Computed values

Compound	Space group	Case	Method	Remark	Result	measured
MgY3N (10-10)	#167	7.9 Å film	DFT-PBEsol	-	N(E) within ~0.2 eV of E_F 0.979 states/eV per atom	-
Hf2Zn	I4/mmm	(100) surface, 8.0 Å film	DFT-PBEsol	-	γ_surf 2.12 J/m^2	-
Zr2Ti3N5 (010)	#71	4.4 Å film	HISS	-	work function 2.44 eV	-
ZrS2	#186	chlorine replacing sulfur (site 1 of 2), 1 in 16	r²SCAN+D3(BJ)	-	unit cell dimension a 3.664 Å; cell parameter along the c axis 11.85 Å; average bond length at the dopant site (3 nearest neighbors) 2.682 Å; change in average atomic volume -0.236 %	-
FeNi5W2	#139	-	WC	-	N(E) within ~0.4 eV of E_F 1.145 states/eV per atom	-
PtPdAgB	R3m	(11-20) surface, 4.6 Å film	r²SCAN+SOC	-	N(E) within ~0.2 eV of E_F 0.407 states/eV per atom	-
Sn2PtSe6	#162	phosphorus replacing selenium, 1 in 18	HLE16	-	net spin magnetization integrated over the cell 0.999 μ_B; largest local magnetic moment (spin contribution) 0.395 μ_B	-
Lu2W3O12	#15	-	DFT (r2SCAN)	-	median ħω of optical transitions 8.368 eV	-
LaPdGa	P31m	In substituting for Ga, 1 in 9	rev-vdW-DF2	doubtful: it includes the strain energy of another functional's geometry	substitution energy 0.14 eV	-
Hf2Zr7	P-62m	(10-10) surface, 14.9 Å film	HSE12s	-	calculated bandgap energy 0.00 eV	-
CsAlSe2 (110)	#40	8.3 Å film	hybrid DFT (HSE06)	-	E_vac − E_CBM 2.39 eV	-
Sr2Ag2ZrSe2S3	#12	-	OFR2	doubtful: it includes the strain energy of another functional's geometry	enthalpy of mixing ΔH_mix from the C2/m end members Sr2Ag2ZrS5 and Sr2Ag2ZrSe5 8.981 meV atom⁻¹	-
Sr5Ca2 (100)	#15	9.1 Å film	DFT (r2SCAN)	doubtful	N(E) within ~0.2 eV of E_F 1.432 states/eV per atom	-
MgCdS2	#26	-	DFT (r2SCAN)	-	calculated bandgap energy 2.74 eV	-
Mn3Fe2Co2 (11-20)	#166	4.8 Å film	vdW-DF3-opt1	doubtful: it includes the strain energy of another functional's geometry	γ_surf 3.40 J/m^2	-
SrIr2CuGa4	R-3m	(11-20) surface, 8.5 Å film	DFT (r2SCAN)	-	average nearest-neighbor distance 2.577 Å; vertical distance between the film's topmost and bottommost nuclei 6.623 Å; shortest interatomic distance 2.450 Å	-
CaIr2B2	#70	-	DFT (r2SCAN)	-	unit cell dimension a 5.948 Å; b lattice parameter 9.243 Å; cell parameter along the c axis 10.66 Å; ρ 10.12 g/cm^3; average nearest-neighbor distance 2.252 Å; shortest interatomic distance 2.070 Å	a = 5.877, b = 9.257, c = 10.727 Å (diffraction, on the paper's own axes)
TaMo2SnS8	#187	neutral molybdenum-site vacancy, 36-atom cell, from the pure elements	DFT (LDA)	doubtful: it includes the strain energy of another functional's geometry	E_form 5.83 eV	-
BeCdHgTe3 (010)	#8	4.3 Å film	hybrid DFT (HSE06)	-	average nearest-neighbor distance 2.498 Å; vertical distance between the film's topmost and bottommost nuclei 2.636 Å; shortest interatomic distance 2.347 Å	-
LaIrIn2	#63	-	rev-vdW-DF2	-	N(E) within ~0.2 eV of E_F 0.540 states/eV per atom	-
Ni2V2O7	#15	-	DFT (r2SCAN)	not the ground state	ΔH_f -2.05 eV atom⁻¹	-
Al2B4PAs5	Cm	neutral Al vacancy (next to 2 As and 2 P), 36-atom cell, from the pure elements	DFT-PBEsol	-	E_form 0.96 eV	-
Sr2ZnO3	#71	-	hybrid DFT (HSE06)	-	calculated largest energy gap near the Fermi level 2.410 eV; calculated gap between the highest occupied and lowest unoccupied levels 2.410 eV	-
NaFeAlH6	#149	neutral aluminum antisite on the iron site, 72-atom cell, from the pure elements	WC	doubtful: it includes the strain energy of another functional's geometry	E_form 1.24 eV	-